C9H7IN2O (P-1): calculated and measured properties

Volume: lab: 12.28 Å³/atom (293 K, diffraction); 11.91 Å³/atom (120 K, diffraction) | calculated: r2SCAN+rVV10 11.41 Å³/atom